DFT results

HfPtSi in F-43m, no. 216
functional: PET-MAD-S 1.6 (machine-learned potential)
bulk modulus: 174 GPa

MgZnTe2 in P-4m2, 3 + 3 superlattice
functional: DD-RSH-CAM
calculated band gap: 3.05 eV

1T-tin(IV) selenide in P-3m1, no. 164, under uniaxial strain of +3% in the [11-20] direction
functional: r2SCAN+D3(BJ)
lattice constant a: 3.834 Å
lattice constant c: 6.159 Å
density: 5.757 g/cm³
mean distance to the nearest neighbour: 2.693 Å
shortest distance from Sn to its first shell of neighbours: 2.693 Å
longest distance from Sn to its first shell of neighbours: 2.740 Å
experiment: unstrained SnSe2 (CdI2 type (C6), P-3m1): a = 3.811 Å; unstrained SnSe2 (trigonal, P-3m1): density = 6.01 g/cm³

RhZr2 in I4/mcm
functional: HISS
calculated band gap: 0.00 eV
experiment: band gap = 0 eV (a metal, no gap)

La4Ag3Zn in P4/mmm, no. 123, 8 GPa
functional: optB88-vdW
density of states within about 0.2 eV of the Fermi level: 1.035 states/eV per atom

SrRhF6 in R-3, on the lattice of CaRhF6
functional: SevenNet-l3i5 (machine-learned potential)
remark: without LO-TO splitting
highest zone-center phonon frequency: 568 cm-1

Be4CdTe5 in I-4m2, +0.8% uniaxial strain along [001]
functional: PBEsol
volume: 24.2 Å³/atom

Ta2WMo2 in I4mm
functional: optB88-vdW
density of states within about 0.2 eV of the Fermi level: 0.512 states/eV per atom

germyl chloride in Cmc21, no. 36, 1.5 GPa
functional: r2SCAN+D3(BJ)
volume: 14.0 Å³/atom

rock-salt tin(II) telluride in Fm-3m, no. 225, under uniaxial strain of -1.5% in the [001] direction
functional: PET-MAD-S 1.6 (machine-learned potential)
volume: 32.2 Å³/atom
experiment: unstrained SnTe (Fm-3m): volume = 31.45 Å³/atom (diffraction)

Ir2As2TeSe in P21, no. 4
functional: TPSS
remark: doubtful: it includes the strain energy of another functional's geometry
energy of mixing from IrAsTe and IrAsSe in the P213 structure: 23.86 meV/atom

BaZr2As2 in I4/mmm, no. 139
functional: OFR2
volume: 25.8 Å³/atom

TiMoGe4 in F222, no. 22
functional: r2SCAN
phonon-limited resistivity at 300 K: 58.3 μΩ cm

Si11C in P3m1, no. 156
functional: HSE06
density of states within about 0.4 eV of the Fermi level: 0.029 states/eV per atom

Zr2Ti4CuAgN2 in I4/mmm, no. 139
functional: r2SCAN
volume: 15.0 Å³/atom

SrSeS in Cmcm, no. 63
functional: PBEsol
remark: doubtful: it includes the strain energy of another functional's geometry
formation energy: -1.31 eV/atom

Hg4SiGe3Te4 in P3m1, no. 156, under biaxial strain of -0.75% in the (0001) plane
functional: r2SCAN
strain normal to the (0001) plane: 1.064 %

Ba2MgCdAu4Zn4 in C2/m, on the lattice of Ba2MgInAu4Zn4
functional: r2SCAN
lowest optical phonon at the zone centre (negative if imaginary): 43.84 cm⁻¹

mercuric telluride in Pnma, no. 62
functional: BEEF-vdW
highest zone-centre vibration of the computed cell: 138.3 cm⁻¹

KAgHfF6 in P312, no. 149
functional: EV93
mean electron effective mass: 0.72 m_e

TiNi2Al9 in P-1
functional: HSE06
calculated band gap: 0.00 eV

Zr2NbRh in P4/mmm, no. 123
functional: PBEsol
volume: 18.3 Å³/atom

ZrTi3S8 in R-3m, at 6 GPa
functional: TM
volume: 18.3 Å³/atom

Mg3Cu2Zn in Cmmm
functional: MS-PBEl
density of states within about 0.2 eV of the Fermi level: 0.283 states/eV per atom

BaCaIr2Ge6 in Amm2, no. 38, 12 GPa
functional: r2SCAN+SOC
volume: 18.4 Å³/atom

RbGeSbBr6 in P312, +1% uniaxial strain along [0001]
functional: r2SCAN
lowest optical phonon at the zone centre (negative if imaginary): -62.11 cm⁻¹
mean electronic relative permittivity: 3.778
long-wavelength refractive index (mean over directions): 1.944
birefringence (extraordinary less ordinary index): -0.303

ScAl4Sb5 in I-4, no. 82
functional: LDA
remark: without LO-TO splitting
highest zone-center phonon frequency: 307 cm-1

ZrPdAgSn in F-43m, no. 216
functional: r2SCAN
density: 9.436 g/cm³
mean distance to the nearest neighbour: 2.894 Å
lattice constant a: 6.684 Å
mean distance from the Ag site to its 8 nearest neighbours: 2.894 Å

RbAcTe2 in P63/mmc, no. 194
functional: DD-r2SCANH
calculated smallest direct gap: 3.624 eV

RuIr2Si2 in P-3m1, no. 164
functional: PBEsol
elastic constant C33: 321.9 GPa
elastic constant C44: 128.0 GPa
Drude plasma energy (mean over directions): 6.145 eV
Drude plasma energy (in the basal plane): 6.629 eV
Drude plasma energy (along c): 5.040 eV
resistivity times mean free path, ρλ (mean over directions): 9.284 10⁻¹⁶ Ω m²

GaInPSb in I212121
functional: HSE06
density: 5.167 g/cm³
mean distance to the nearest neighbour: 2.521 Å
lattice constant a: 6.007 Å
lattice constant b: 6.017 Å
lattice constant c: 12.00 Å
mean distance from the In site to its 4 nearest neighbours: 2.692 Å

Ca6ZrSe2S6 in Fm-3m, no. 225
functional: PET-OMat-S (machine-learned potential)
formation energy: -1.99 eV/atom